orthorhombic BaSn₂S₅ in No. 56 / r²SCANh / mean atomic volume: 25.9 Å3/atom; vs measured: volume = 25.21 Å³/atom (293 K, diffraction)
titanium tin carbide MAX phase / r²SCANh / mean atomic volume: 14.8 Å3/atom
monoclinic CsBa₂SnS₄Cl in No. 14 / rVV10 / mean atomic volume: 31.3 Å3/atom; vs measured: volume = 30.44 Å³/atom (153 K, diffraction)
cubic Eu₃S₄ (europium(II,III) sulfide) in No. 220 / BEEF-vdW / mean atomic volume: 23.4 Å3/atom; vs measured: volume = 20.52 Å³/atom (diffraction)
monoclinic Tl₂Hg₃S₄ in No. 15 / vdW-DF3-opt2 / mean atomic volume: 25.9 Å3/atom; vs measured: volume = 25.07 Å³/atom (293 K, diffraction)
monoclinic BaSnS₂ in No. 14 / PBE+D3 / mean atomic volume: 28.4 Å3/atom; vs measured: volume = 28.57 Å³/atom (diffraction)
phenacite-type lithium molybdate / B3LYP / mean atomic volume: 13.8 Å3/atom; vs measured: volume = 13.49 Å³/atom (150 K, diffraction)
rocksalt zirconium carbide in No. 225 / vdW-DF2 / mean atomic volume: 13.8 Å3/atom; vs measured: volume = 12.98 Å³/atom (298 K, diffraction)
Tl6SeI4 in P4/mnc / revPBE+D3 / mean atomic volume: 37.2 Å3/atom; vs measured: volume = 37.04 Å³/atom (diffraction)
orthorhombic MoI₂ (molybdenum diiodide) in No. 64 / MS2 / mean atomic volume: 38.0 Å3/atom; vs measured: volume = 34.64 Å³/atom (diffraction)
CeVO4 in I41/amd / revPBE+D3 / mean atomic volume: 14.4 Å3/atom; vs measured: volume = 14.83 Å³/atom (diffraction)
cubic ZrW₂O₈ (zirconium tungstate) in No. 198 / HSE06+D3 (remark: D3 may have made this false) / mean atomic volume: 17.4 Å3/atom; vs measured: volume = 17.44 Å³/atom (diffraction)
α-ZrPt / r2SCAN / mean atomic volume: 19.1 Å3/atom; vs measured: ZrPt (Pm-3m): volume = 18.13 Å³/atom (diffraction)
CsCl-type rhodium aluminide / SCAN / mean atomic volume: 12.9 Å3/atom
cubic NdB₆ (neodymium hexaboride) in No. 221 / B3LYP / mean atomic volume: 10.1 Å3/atom; vs measured: volume = 10.05 Å³/atom (diffraction)
rocksalt rubidium bromide / r²SCANh / mean atomic volume: 41.5 Å3/atom; vs measured: volume = 40.65 Å³/atom (diffraction)
rock-salt KBr in Fm-3m / vdW-DF3-opt2 / mean atomic volume: 34.9 Å3/atom; vs measured: volume = 35.94 Å³/atom (diffraction)
tetragonal Gd₂CuO₄ (gadolinium cuprate) in No. 139 / RPBE / mean atomic volume: 13.5 Å3/atom; vs measured: volume = 12.85 Å³/atom (diffraction)
B33 HfPt / MACE-MPA-0 (a learned potential that was trained on PBE), at its own relaxed structure and not DFT's / mean atomic volume: 18.9 Å3/atom; vs measured: HfPt (Pm-3m): volume = 16.85 Å³/atom (diffraction)
monoclinic Bi₇O₅F₁₁ in No. 5 / BLYP / mean atomic volume: 16.3 Å3/atom; vs measured: volume = 14.85 Å³/atom (293 K, diffraction)
monoclinic K₂Si₂O₅ (potassium disilicate) in No. 9 / BLYP (remark: it relaxed far from the starting structure) / mean atomic volume: 16.5 Å3/atom; vs measured: volume = 15.15 Å³/atom (150 K, diffraction)
orthorhombic Re₃B in No. 63 / PBE+D3 / mean atomic volume: 12.3 Å3/atom; vs measured: volume = 12.21 Å³/atom (diffraction)
α-strontium phosphate in No. 166 / vdW-DF-cx / mean atomic volume: 12.7 Å3/atom; vs measured: volume = 12.76 Å³/atom (diffraction)
B2 LuPd / PET-OMATPES (a learned potential that was trained on r²SCAN), at its own relaxed structure and not DFT's / mean atomic volume: 19.8 Å3/atom; vs measured: volume = 19.91 Å³/atom (diffraction)
D022 VPt₃ in No. 139 / BLYP / mean atomic volume: 15.8 Å3/atom; vs measured: volume = 14.58 Å³/atom (diffraction)
CaGeO3 perovskite in Pnma / LDA / mean atomic volume: 10.1 Å3/atom; vs measured: volume = 10.32 Å³/atom (diffraction)
monoclinic Li₂WO₃(TeO₃) in No. 14 / revPBE / mean atomic volume: 13.3 Å3/atom; vs measured: volume = 12.21 Å³/atom (293 K, diffraction)
empressite (AgTe) / LAK (remark: it relaxed far from the starting structure) / mean atomic volume: 30.3 Å3/atom; vs measured: volume = 25.74 Å³/atom (diffraction)
Ce3Pd3Bi4 in I-43d / RPBE / mean atomic volume: 26.2 Å3/atom
Ru2Ge3 in P-4c2 / vdW-DF2 / mean atomic volume: 17.3 Å3/atom; vs measured: volume = 14.76 Å³/atom (diffraction)
hexagonal BaSn₅ in No. 191 / PBE / mean atomic volume: 30.8 Å3/atom
cubic LaB₆ (lanthanum hexaboride) in No. 221 / revPBE+D3 / mean atomic volume: 10.0 Å3/atom; vs measured: volume = 10.26 Å³/atom (diffraction)